| compound | symmetry | system | observed | functional | remark | calculated maximum bandgap in the neighbourhood of the Fermi energy [eV] | calculated HOMO-LUMO energy gap ΔEHL [eV] |
|---|---|---|---|---|---|---|---|
| HfGeSi4N8 | I-4 | neutral Si vacancy, 28-atom cell | - | PBEsol | - | 1.758 | 0.000 |
| MgZn2O3 | Cmc2_1 | - | MgZn2O3 (alloy, P63mc): band gap 3.99 eV (film, optical transmission) | HSE06@PBE | - | 3.457 | 3.457 |
| Al2AsSb | R3m | neutral As-on-Sb antisite, 28-atom cell | - | B3LYP | - | 1.929 | 1.929 |
| SnPS3 | R-3 | Tl substituting for Sn, 1 in 6 | - | rev-vdW-DF2 | - | 1.212 | 0.000 |
| Cu2InAlO4 | R-3m | - | - | vdW-DF-cx | - | 0.732 | 0.732 |
| AlGaN2 | P3m1 | neutral Al-on-Ga antisite (site 2 of 2), 32-atom cell | - | PBEsol | - | 2.859 | 2.859 |
| GaAl2PAs2 | P3m1 | neutral P interstitial, 24-atom cell | - | LDA | doubtful: the moment doesn't fit the electron count, so bands are partly filled on this k-mesh | 0.302 | 0.000 |
| Li2TaNbO6 | Amm2 | - | - | HSE06@PBE | - | 5.350 | 5.350 |